According to DFT-HSE06, ZnTe (F-43m) has a formation energy of -0.62 eV/atom. Experiment gives it a formation enthalpy of -119.2 kJ/mol, or -0.6177 eV/atom (zincblende, 298 K).
At the revPBE level, Mn2Mo3O8 (No. 186) shows a lattice constant a of 5.851 Å and a lattice constant c of 10.388 Å. In experiments on Mn2Mo3O8 (P63mc), a = 5.795, c = 10.265 Å (12 K, X-ray powder diffraction).